formula, symmetry, case, theory, result, expt.
spinel Co3S4, -, -, LDA, density of states within about 0.4 eV of the Fermi energy 0.647 states/eV per atom, -
monoclinic RuCoNi2Si8 (ruthenium cobalt nickel silicide), "P2/m, #10", -, revPBE, density of states within about 0.4 eV of the Fermi energy 0.292 states/eV per atom, -
rhombohedral YFe3 intermetallic, "R-3m, #166", uniaxial [0001] strain of -0.75%, r²SCAN, density of states within about 0.4 eV of the Fermi energy 0.849 states/eV per atom; spin polarization near E_F -64.19 %; max. atomic spin moment m_s 2.699 μB; strain-induced change in total energy 0.516 meV atom⁻¹; uniaxial stress σ (positive in tension) -1.346 GPa, "unstrained YFe3 (R-3m): ordered moment = 1.77 μB (polycrystal, for Fe, 2 K, mean over Fe sites)"
ZrNbCN, P4mm, -, GGA-PBE, density of states within about 0.4 eV of the Fermi energy 0.382 states/eV per atom, -